We ran r2SCAN+rVV10 on In2Sn17 (C2) and found that its theoretical Kane energy EP of the lowest direct interband transition is 0.70 eV.
When intermetallic Nb5Pt3 (Pmn2_1, orthorhombic) is calculated with r2SCAN, the transport spin polarization (negative if minority spins dominate) is 0.0 %, the smallest unscreened plasma frequency for any polarisation direction is 1.97 eV, the largest principal plasma frequency is 2.76 eV, the ρλ figure of merit is 20.3 10⁻¹⁶ Ω m², the ρλ along the best axis is 16.3 10⁻¹⁶ Ω m² and the (ρλ)_max (worst axis) is 23.5 10⁻¹⁶ Ω m².
When magnesium zinc silicide (MgZnSi) (F-43m, cubic) is calculated with r2SCAN, the total magnetic moment per atom is 0.00 μB per atom.
We ran r2SCAN on intermetallic LiScCoSn (F-43m, cubic) and found that its atomic volume is 16.0 Å³ per atom.
We ran a calculation of effective masses (r2SCAN on HSE06+D3's structure, without spin-orbit coupling) on hafnium trisulfide (P2_1/m, monoclinic) and found that its average effective mass of holes is 0.79 m₀, its electron density-of-states effective mass is 1.68 m₀, its electron effective mass in the lightest direction is 0.28 m₀, its m*e along the heaviest axis is 38.24 m₀, its interband spacing to the next-higher band at the electron band edge is 0.79 eV and its density of states effective mass of holes mdh is 1.74 m₀.
When CuZnSeBr (Pmmn, orthorhombic) is calculated with HSE06+D3, the theoretical band gap is 1.33 eV.
When Th2Sb2AsSe (P4mm, tetragonal) is calculated with PBEsol, the atomic volume is 25.7 Å³ per atom.
We ran r2SCAN+rVV10, from the Fermi surface on cesium palladium bismuth sulfide (CsPd5BiS2) (I4mm, tetragonal) and found that its mean plasma energy ħω_p is 2.89 eV.
When HgBC4N4 (R-3, rhombohedral) is calculated with HSE06, the theoretical band gap is 5.61 eV.
When Nb5As2I8 (C2/m, monoclinic) is calculated with r2SCAN+rVV10, the mass per unit volume is 5.72 g/cm^3, the cohesive energy per atom is 4.05 eV per atom and the total density of states (TDOS) at EF is 0.208 per eV per atom.
When intermetallic Cs2Au (I4/mmm, tetragonal) is calculated with r2SCAN, the formation energy from the elements is -0.24 eV per atom.
When Sn4P3S (Pm-3m, cubic) is calculated with anisotropic Eliashberg theory in r2SCAN, the anisotropic Migdal–Eliashberg critical temperature Tc calculated with r²SCAN is 8.1 K.
We ran rev-vdW-DF2 on SnSb2Br2 (R-3m, rhombohedral) and found that its formation energy from the elements is -0.42 eV per atom.
We ran HSE06 with spin-orbit coupling on Bi2TeS2 (R3m) and found that its HSE06 single-axis weight of the spin polarisation at the bottom of the conduction band is 50 %, its CBM spin splitting (HSE06) is 310 meV, its HSE06+SOC band gap is 0.22 eV, its fraction of the valence-band-edge spin texture along a single axis (HSE06) is 50 %, its HSE06 spin splitting at the valence band maximum is 145 meV and its HSE06 Rashba coefficient αR at the CBM is 4.03 eV Å.
When rhombohedral Ba2BiSbO6 is calculated with r2SCAN, the electron density-of-states effective mass is 0.77 m₀, the electron effective mass in the lightest direction is 0.36 m₀, the m*e along the heaviest axis is 0.38 m₀, the interband spacing to the next-higher band at the electron band edge is 2.52 eV, the density of states effective mass of holes mdh is 3.01 m₀ and the lowest hole effective mass in any crystal direction is 0.80 m₀.
We ran r2SCAN+rVV10 on lanthanum sulfide iodide (Pbca, orthorhombic) and found that its total magnetic moment per atom is 0.00 μB per atom.
When Ag2HgI4 (I-4) is calculated with HSE06 with spin-orbit coupling, the theoretical band gap is 1.93 eV. Experiment gives Ag2HgI4 (I-4) a band gap of 2.45 eV (nanostructure, diffuse reflectance).
We ran r2SCAN, averaged at 300 K on CaSnI4 (Pmm2) and found that its average effective mass of holes is 0.64 m₀.
We ran r2SCAN on magnesium palladium antimonide (MgPdSb) (P6_3mc, hexagonal) and found that its formation energy from the elements is -0.61 eV per atom.
When potassium copper sulfide (KCuS) (Cmcm, orthorhombic) is calculated with r2SCAN, the total magnetic moment per atom is 0.00 μB per atom.
We ran r2SCAN, for the best-conducting or the mean polarisation on intermetallic MgPdAl (P4/nmm, tetragonal) and found that its lowest plasmon energy (best-conducting or mean polarization) is 13.82 eV.
When wurtzite InP (P63mc) is calculated with HSE06+D3, the atomic volume is 24.8 Å³ per atom. In experiments on InP (F-43m), the volume is 25.27 Å³/atom (diffraction).
When Bi3SnIF (P-3m1, trigonal) is calculated with r2SCAN+rVV10, the mass per unit volume is 7.58 g/cm^3, the E_compound − E_competing phases is 92 meV per atom, the cohesive energy per atom is 2.90 eV per atom and the total density of states (TDOS) at EF is 0.10 per eV per atom.
We ran HSE06 on sodium hexafluorohafnate (P2_1/c, monoclinic) and found that its theoretical band gap is 9.33 eV.
We ran PBEsol on Sc2CuAl3 (R-3m) and found that its ωln is 22.2 meV and its λ⟨ω²⟩ is 194 meV².
We ran HSE06 on sodium metavanadate (Cc, monoclinic) and found that its theoretical band gap is 3.54 eV. Experimentally, NaVO3 (C2/c) has a band gap of 3.1 eV (powder, 295 K, diffuse reflectance).
We ran a hydrogen-like model (on r2SCAN's band mass) on Li_i in magnesium beryllium phosphide (MgBe2P2) (P-3m1, trigonal) (remark: a hydrogen-like estimate) and found that its EC − ED is 0.02 eV and its depth of the defect's deepest level from the nearer band edge is 0.02 eV.
We ran r2SCAN, quasi-harmonic to first order on thorium ruthenium silicide (ThRuSi3) (I4mm, tetragonal) and found that its r²SCAN orientation-averaged coefficient of linear thermal expansion at 300 K is 8.1 10⁻⁶/K, its linear thermal expansivity α averaged from 300 K to 1000 K using the r2SCAN meta-GGA is 8.7 10⁻⁶/K, its average Grüneisen parameter at 300 K (r2SCAN) is 1.55 and its αV BT (300 K, r²SCAN) is 3.26 MPa/K.
When lithium phosphide (P6/mmm, hexagonal) is calculated with r2SCAN, the total magnetic moment per atom is 0.00 μB per atom.
When lithium copper vanadium sulfide (LiCu2VS4) (P-42m, tetragonal) is calculated with HSE06, the theoretical band gap is 1.94 eV.
We ran PBEsol, harmonic on intermetallic SrPd3Cu2 (P6/mmm, hexagonal) (at: L) and found that its lowest Γ-point optical phonon frequency (PBEsol, negative if imaginary) is 65 cm⁻¹, its ω_max(Γ) (PBEsol, no NAC) is 263 cm⁻¹, its PBEsol frequency of the softest cell-doubling mode (negative values denote imaginary modes) is -37 cm⁻¹, its PBEsol minimum phonon frequency ω_min (negative if imaginary, otherwise set to 0) is -37 cm⁻¹, its upper edge of the PBEsol phonon spectrum is 285 cm⁻¹ and its lowest phonon frequency at the L point (PBEsol, imaginary modes shown as negative) is -37 cm⁻¹.
When ThBeSn (P63/mmc) is calculated with r2SCAN, the atomic volume is 22.6 Å³ per atom.